DFT results

## N5 Zr8 [P-4m2, No. 115]
phonons alone in r2SCAN, at 300 K results
mean free path of electrons at 300 K in r2SCAN, with any correction for spin-orbit coupling: 4.4 nm
phonon-limited resistivity at 300 K: 55.62 μΩ cm

## LaZnAl [C2/m]
DFT-r2SCAN results
resistivity at 300 K of a square wire 8 nm wide in r2SCAN, with any correction for spin-orbit coupling: 79.4 μΩ cm
Drude lifetime of the electrons at 300 K: 15.5 fs
phonon-limited resistivity at 77 K by Ziman's formula in r2SCAN, with any correction for spin-orbit coupling: 10.47 μΩ cm
plasma energy in r2SCAN: 2.31 eV
rise of the phonon-limited resistivity with temperature at 300 K in r2SCAN, with any correction for spin-orbit coupling: 0.357 % per K
ratio of the highest to the lowest resistivity by direction in r2SCAN, with any correction for spin-orbit coupling: 1.57

## Mg2 Sb2 Sr1 [P-3m1, No. 164]
DFT-HSE06 results
calculated least direct gap: 2.18 eV

## N5 Sc1 Ti4 [Immm, No. 71]
DFT-r2SCAN results
magnetic moment: 0.00 μB per atom

## Ag3 Sr2 [Cmcm, No. 63]
DFT-r2SCAN results
volume: 28.9 Å³ per atom

## Cu2 O2 Pb1 [C2/c, No. 15]
r2SCAN+U+rVV10 results
volume: 14.7 Å³ per atom
expt.: volume = 15.08 Å³/atom (diffraction)

## Ba1 Ga2 Se6 Si1 [P1, No. 1]
DFT-HSE06 results
calculated least direct gap: 3.29 eV
calculated band gap with spin-orbit coupling: 3.07 eV
expt.: Ba1 Ga2 Se6 Si1 (trigonal, R3): band gap = 2.88 eV

## Fe8Al2Si [C2/m], (112) surface
DFT-r2SCAN results
surface energy: 2.13 J/m²

## LaCoTeO6 [P-31c]
r2SCAN+U results
shear modulus: 63 GPa
Young's modulus: 167 GPa

## La3AlS6 [Cmc21]
AMSET without the carriers' screening of phonons (r2SCAN's bands fitted to HSE06's, with spin-orbit coupling) results
share of polar phonons in the pure crystal's scattering of holes at 900 K: 92 %
ratio of the best axis's peak power factor with holes at 900 K by AMSET to the worst axis's at that doping: 18.2
peak power factor with holes at 900 K by AMSET along the best axis: 5.7 μW/(cm K²)
conductivity with 10¹⁹ holes per cm³ at 900 K by AMSET: 2 S/cm
mobility with 10¹⁹ holes per cm³ at 900 K by AMSET: 1 cm²/(V s)

## ullmannite-type PdSbSe
DFT-PBEsol results
formation energy: -0.45 eV per atom

## Fe1 O7 Sr3 W1 [I4mm, No. 107], gap: own, wavelength: 264, period: 106, width: 32, height: 160
Meep, on r2SCAN+U results
wire-grid extinction ratio at 264 nm: 16.1 dB
wire-grid transmittance at 264 nm: 58 %

## ordered Hg0.5Zn0.5Se0.5S0.5 [R3m, No. 160]
Boltzmann equation in r2SCAN+rVV10 results
share of the lattice thermal conductivity that is tunnelling between modes at 300 K by the Boltzmann equation in r2SCAN: 5.00 %
ratio of the best direction's lattice thermal conductivity to the worst's at 300 K by the Boltzmann equation in r2SCAN: 2.33
lattice thermal conductivity in its worst direction at 300 K by the Boltzmann equation in r2SCAN: 0.87 W/(m K)
mean width of the phonons, as a share of their frequency, at 300 K by the Boltzmann equation in r2SCAN: 5.30 %
mean lattice thermal conductivity in r2SCAN with dispersion forces at 300 K: 1.6 W/(m K)

## N3 Ti4 Zn1 [P63/mmc, No. 194]
DFT-r2SCAN results
root-mean-square Fermi velocity: 2.82 10⁵ m/s
plasma frequency along a: 3.34 eV
plasma frequency along b: 3.34 eV
plasma frequency along c: 2.73 eV

## tetragonal double perovskite barium yttrium tantalate
DFT-HSE06 results
formation energy: -3.29 eV per atom

## ordered Sc0.5Ga0.5N [Pmc21, No. 26]
DFT-r2SCAN results
shear modulus: 55 GPa
Young's modulus: 148 GPa